Simulation summary

Mg3TeSe2 (space group Immm), under biaxial strain of +1% in the (010) plane | PET-OMat-S (machine-learned potential) | mean atomic volume: 23.2 Å³ per atom
Y2Sn3Si2 (space group C2/m) | PET-OMat-S (machine-learned potential) | mean atomic volume: 23.6 Å³ per atom
Cu2HgSnS2Se2 (space group P1) | DFT-PBEsol | mean atomic volume: 22.5 Å³ per atom
ZrCo2Ge3 (space group I4/mmm), -1% biaxial strain in the (001) plane | DFT-r2SCAN | mean atomic volume: 15.0 Å³ per atom
CsGaSe2 (space group Immm), under 8 GPa | revTPSS | mean atomic volume: 25.9 Å³ per atom
TiMoN (space group I41md), +1% uniaxial strain along [110] | DFT-r2SCAN | mean atomic volume: 12.0 Å³ per atom
W3GaC2 (space group P6_3/mmc) | DFT-r2SCAN | mean atomic volume: 12.4 Å³ per atom
La2CdPtO6 (space group R-3), +2.4% uniaxial strain along [1-100] | PET-OMAD-S+D3(BJ) (machine-learned potential) | mean atomic volume: 13.5 Å³ per atom
Sr2Pd3CuBi4 (space group P-4m2), uniaxial [100] strain of -2.4% | HISS | mean atomic volume: 25.1 Å³ per atom
TaS2 (space group R-3m) | r²SCAN+D3(BJ) | mean atomic volume: 19.7 Å³ per atom; vs measured: TaS2 (Fmm2): volume 35.06 Å³/atom (diffraction)
IrF4 (space group Fdd2), under 7.5 GPa | CHGNet 0.3.0 (machine-learned potential) | mean atomic volume: 11.5 Å³ per atom
Ag2SbOF5 (space group Imm2) | AM05 | mean atomic volume: 19.7 Å³ per atom
Ba2Al3FeO8 (space group P3) | DFT-r2SCAN | mean atomic volume: 15.3 Å³ per atom
Ga4PAs3 (space group Amm2) | GFN1-xTB (tight binding) | mean atomic volume: 23.6 Å³ per atom
ZnO | Tersoff (force field) | mean atomic volume: 11.8 Å³ per atom; vs measured: volume 11.80 Å³/atom (diffraction)
TiPtCo2 (space group P21/m) | r²SCAN+rVV10 | mean atomic volume: 13.0 Å³ per atom
Sr3Au6Zn3AlGa2 (space group F222), under biaxial strain of -1.5% in the (010) plane | DFT-PBEsol | mean atomic volume: 20.8 Å³ per atom
K2Ga2S3Se (space group R3m) | rev-vdW-DF2 | mean atomic volume: 29.9 Å³ per atom
TlCu3Se2 (space group C2/m) | DFT-PBEsol | mean atomic volume: 18.8 Å³ per atom
C2H8FN4O4P (space group Cc), uniaxial [001] strain of -2.4% | rVV10 | mean atomic volume: 9.2 Å³ per atom; vs measured: unstrained C2H8FN4O4P (Cc): volume 9.40 Å³/atom (120 K, diffraction)
TiTa2Ge2 (space group P4/mbm) | DFT-r2SCAN | mean atomic volume: 16.3 Å³ per atom
RuCoSi4 (space group R-3m), under 20 GPa | DFT-r2SCAN | mean atomic volume: 12.5 Å³ per atom
Ca3SrTa2O9 (space group P-3m1) | DFT-r2SCAN | mean atomic volume: 15.0 Å³ per atom
HfMn2As2 (space group I4/mmm), under biaxial strain of -0.5% in the (110) plane | PET-OMat-S (machine-learned potential) | mean atomic volume: 15.0 Å³ per atom